DFT results

- tetragonal Ti3NbN4 in #123: PET-OMat-S (machine-learned potential) shear modulus (Hill average) 140.5 GPa, Young's modulus (Hill average) 359.9 GPa, elastic constant C11 454.6 GPa, elastic constant C12 221.3 GPa, elastic constant C13 141.8 GPa, elastic constant C33 550.6 GPa
- CuAu-ordered In0.5Ga0.5P, ε_biax = +1.5% in the (001) plane: PET-OMat-S+D3(BJ) (machine-learned potential) energy relative to the unstrained cell 3.132 meV/atom, mean in-plane stress, positive in tension 1.460 GPa
- hexagonal AgGa in #187: PBE+D3(BJ) lowest optical phonon at the zone centre (negative if imaginary) 83.11 cm⁻¹
- ZnO in F-43m, at 2 GPa: LDA volume 11 Å³ per atom; vs lab value: ZnO (P63mc) at ambient pressure: volume 11.80 Å³/atom (diffraction)
- HfNbCN in P3m1: MACE-MPA-0 (machine-learned potential) volume 12 Å³ per atom
- half-Heusler titanium cobalt antimonide in #216, ε_biax = +2.4% in the (001) plane: PBEsol (remark: doubtful) electron effective mass 2.33 electron masses
- BAlN2 in R-3m: LDA (remark: doubtful: the cell is unstable against strain in DFT) elastic constant C11 598.9 GPa, elastic constant C12 321.0 GPa, elastic constant C13 53.41 GPa, elastic constant C33 891.9 GPa, elastic constant C44 126.4 GPa
- cubic BePd in #221, constrained to the BeNi lattice: WC density of states within about 0.2 eV of the Fermi level 0.272 states/eV per atom, mean Fermi velocity 7.040 10⁵ m/s
- tetragonal ordered InP0.75Sb0.25 in #121: revTPSS (remark: doubtful: it includes the strain energy of another functional's geometry) formation energy -0.1 eV per atom
- Nb2Zr2CN in P4mm: r2SCAN density of states within about 0.2 eV of the Fermi level 0.579 states/eV per atom
- ScGaN2 in P3m1, at 5 GPa: LDA (VWN) calculated smallest direct gap 2.394 eV
- trigonal ordered Cd0.5Hg0.5S in #156: PET-OMAD-S (machine-learned potential) mean lattice thermal conductivity at 300 K 2.182 W/(m K), lattice thermal conductivity across the c axis at 300 K 2.348 W/(m K), lattice thermal conductivity along the c axis at 300 K 1.851 W/(m K), mean lattice thermal conductivity at 300 K with a single isotope of each element 2.211 W/(m K)
- tetragonal Na2HgS2 in #139: SevenNet-0 (machine-learned potential) formation energy -0.8 eV per atom
- MgHgS2 in P-4m2: r2SCAN electron effective mass 0.18 electron masses
- tetragonal Ru2AlSi in #123, superlattice period 1 + 1: r2SCAN (remark: doubtful) density of states within about 0.4 eV of the Fermi level 0.370 states/eV per atom
- cubic boron arsenide in #216, ε_biax = -2.4% in the (001) plane: PET-OMat-S (machine-learned potential) volume 13 Å³ per atom; vs lab value: unstrained BAs (F-43m): volume 13.63 Å³/atom (diffraction)
- tetragonal Pb2MoWO8 in #82: PBEsol bulk modulus 75 GPa
- rock-salt magnesia: PBE bulk modulus 150 GPa; vs lab value: bulk modulus 161.6 GPa (rocksalt, single crystal, ultrasonic resonance)
- rhombohedral KNbO3 in R3m: WC calculated smallest direct gap 3.003 eV
- tetragonal MoSiC2 in #115: PBEsol elastic constant C13 178.5 GPa, elastic constant C33 355.3 GPa, elastic constant C44 63.39 GPa, Drude plasma energy (mean over directions) 5.431 eV, Drude plasma energy (in the basal plane) 5.673 eV, Drude plasma energy (along c) 4.911 eV
- tetragonal NaMgGe in #129: PET-OMat-S (machine-learned potential) (remark: doubtful: the cell is unstable against strain in DFT) elastic constant C11 30.92 GPa, elastic constant C12 37.84 GPa, elastic constant C13 19.12 GPa, elastic constant C33 50.98 GPa, elastic constant C44 18.22 GPa
- cubic potassium bismuthide, at 0.5 GPa: LDA electron effective mass 0.08 electron masses
- K4Br3Cl in Pm-3m: PET-OMAD-S (machine-learned potential) volume 34 Å³ per atom
- cubic lithium iodide in #225: PBEsol volume 26 Å³ per atom; vs lab value: volume 27.00 Å³/atom (diffraction)